Computed values

trigonal Ge2As2Te5 in #164, uniaxially strained by +1.5% along [11-20]; GW (G0W0 from PBE) (remark: doubtful: the k-points may have missed a band edge, or a crossing of bands); calculated E_g 0.34 eV
orthorhombic barium titanate (BaTiO3) in #38, -2.4% biaxial strain parallel to (001); PBE0; calculated E_g 4.25 eV [lab value: unstrained BaTiO3 (P4mm): band gap 3.1 eV (powder, diffuse reflectance)]
orthorhombic VWO4 in #65, collinear AFM, moments changing sign from one (001) plane to the next; PBE; calculated E_g 0.00 eV
monoclinic AlScInN3 in #8; PBE; calculated E_g 1.88 eV